Simulation summary

crystal	space group	case	functional	remark	volume [Å3/atom]	observed
LiScSn2O6	R3	+2.4% uniaxial strain along [0001]	r2SCAN+rVV10	-	11.5	-
orthorhombic CsNO3	Pmmn	-	r²SCAN	-	17.4	CsNO3 (P31): volume 18.00 Å³/atom (diffraction)
trigonal ordered Sc0.5Ga0.5N	P3m1	-4.5% uniaxial strain along [1-100]	r²SCAN	-	12.8	-
monoclinic ordered Si0.5Sn0.25Ge0.25	Cc	+2% uniaxial strain along [001]	HSE06	-	24.2	-
tetragonal intermetallic La2PdGa	P4/mmm	-	WC	-	24.8	-
Zr2AgAl	P4/mmm	-	PBEsol	-	18.8	-
orthorhombic intermetallic Cr3Co6In2Ga	Immm	-	HSE06	doubtful	15.1	-
CuIn2	Fm-3m	-	TM	-	20.1	-